Cs2Te5 (C2/m, #12) by PET-OMAD-S (machine-learned potential) → volume 39.7 Å^3/atom
CoTiNi2N (P4/mmm, #123), lattice fixed to that of CoPtNi2N by vdW-DF-cx → N(E) within ~0.4 eV of EF 1.362 states/eV per atom, maximum atom-resolved spin moment 0.001 Bohr magnetons
Mg4Zn3O7 (I4/mmm), -1.5% biaxial strain in the (001) plane by PBEsol → strain energy per atom 4.244 meV per atom, avg. in-plane stress (+ = tension) -4.866 GPa
Rb2TeO4 (I-42m, #121) by SCAN+rVV10 → formation energy per atom -1.50 eV per atom
K2TiRuC6 (Fm-3m, #225) by OFR2 → N(E) within ~0.2 eV of EF 0.474 states/eV per atom
B3N2As (I-4m2, #119), uniaxial strain ε = +0.75% along [110] by PBEsol → lowest zone-centre optic mode frequency (negative when imaginary) 254.6 1/cm, lattice thermal conductivity (κxx + κyy + κzz)/3 at 300 K 105.6 W m-1 K-1, κL perpendicular to c at 300 K 125.4 W m-1 K-1, isotopically pure lattice thermal conductivity κ_pure at 300 K, averaged over x, y and z 109.9 W m-1 K-1
LaYCN2O2 (P3m1, #156), at p = 10 GPa by PBEsol (remark: without LO-TO splitting) → top zone-centre optical mode 2155 1/cm
MgZn2O3 (P3m1, #156) by rigid-ion Morse (force field) → volume 11.8 Å^3/atom
MgTiPtCu (F-43m, #216), lattice fixed to that of MgTiPtPd by PBEsol → ρ(300 K) 47.4 micro-ohm cm
Al4BAs5 (R3m, #160) by optB86b-vdW (remark: doubtful: it includes the strain energy of another functional's geometry) → formation energy per atom -0.26 eV per atom
Co7In (Fm-3m) by PBEsol+DMFT → max. long-lived d moment (PM state) 1.031 Bohr magnetons, maximum instantaneous local moment of a d shell 1.728 Bohr magnetons, QP mass enhancement 2.787
ZrTi2NbGe2 (P4mm, #99) by PET-OMat-S (machine-learned potential) → VRH shear modulus G 58.42 GPa, E_VRH 153.3 GPa, single-crystal elastic constant C11 171.5 GPa, single-crystal elastic constant C12 139.0 GPa, single-crystal elastic constant C13 83.64 GPa, single-crystal elastic constant C33 270.6 GPa
RbTlIn2Cl4 (P2/m, #10), (010) biaxial strain, ε = +3.6% by r2SCAN → longest center-to-vertex distance in the In coordination polyhedron 3.353 Å, (010) out-of-plane strain -4.006 %
2H beta-GaSe, uniaxial [1-100] strain of +1.5%, laterally clamped by PET-OMat-S+D3(BJ) (machine-learned potential) → strain energy per atom 1.548 meV per atom, σ (uniaxial, tension positive) 1.320 GPa
Hf2CrN3 (Immm) by PBEsol → longitudinal sound velocity vl (polycrystalline) 6.258 km/s, polycrystalline shear wave velocity 3.547 km/s, elastic-constant Debye temperature TD 534.7 K
ordered CaS0.5Se0.5 (R3m, #160) by HSE06 → theoretical smallest valence-to-conduction band gap at the same k-point 3.883 eV
Mg2Ir2Al (Immm) by r²SCAN-L (remark: doubtful: it includes the strain energy of another functional's geometry) → formation energy per atom -0.57 eV per atom
B2 FeSi, at p = 12 GPa by r2SCAN → N(E) within ~0.2 eV of EF 0.324 states/eV per atom, average Fermi velocity 1.671 10⁵ m/s, VRH shear modulus G 161.8 GPa, E_VRH 416.5 GPa, single-crystal elastic constant C11 575.4 GPa, single-crystal elastic constant C12 200.6 GPa [observed: FeSi (P213) at ambient pressure: shear modulus 116.5 GPa (ultrasonic interferometry with synchrotron X-rays), Young's modulus 310 GPa]
CsICl2 (R-3m, #166) by PBEsol → volume 34.4 Å^3/atom [observed: volume 35.27 Å³/atom (diffraction)]
ZrCoNiSi2 (I-4m2, #119), uniaxial strain ε = +1% along [001] by HISS → N(E) within ~0.2 eV of EF 0.224 states/eV per atom, spin polarisation in the vicinity of the Fermi level 15.41 %, maximum atom-resolved spin moment 1.621 Bohr magnetons, strain energy per atom 0.890 meV per atom, σ (uniaxial, tension positive) 2.142 GPa
SrCaAl2Si2O8F2 (C2, #5) by PBEsol → me* 0.45 m0
MgCdZn2SeS3 (Cm) by MACE-MPA-0+D3(BJ) (machine-learned potential) → VRH shear modulus G 22.01 GPa, E_VRH 59.34 GPa, maximum zone-centre vibrational frequency of the computational cell 352.2 1/cm, mixing energy relative to MgCdZn2Se4 and MgCdZn2S4 in the I-42m structure 5.450 meV per atom, ν_VRH 0.348, longitudinal sound velocity vl (polycrystalline) 4.793 km/s
Ru2W3CN4 (P3m1, #156), lattice fixed to that of Ti2W3CN4 by PBEsol → N(E) within ~0.2 eV of EF 0.496 states/eV per atom
LiNbIrGa (F-43m, #216) by BEEF-vdW → theoretical VBM–CBM gap 0.39 eV